DFT results

We ran DFT (LDA) on LaPb2NbO6 (Pmm2) (remark: doubtful: it includes the strain energy of another functional's geometry) and found that its formation energy from the elements is -2.47 eV per atom. When the zirconium tantalum molybdenum silicide ZrTaMo2Si4 (Pmm2, No. 25) is calculated with RPBE (remark: doubtful: it includes the strain energy of another functional's geometry), the formation energy from the elements is -0.18 eV per atom. When InHg3O2 (Pmma) is calculated with MACE-MPA-0 (machine-learned potential), the formation energy from the elements is -0.34 eV per atom. We ran DFT (LDA) on BiTeCl (P63mc, No. 186) and found that its formation energy from the elements is -0.69 eV per atom. In experiments on it, the formation enthalpy is -165 kJ/mol (give or take 0.023, at 298 K, from vapour pressures).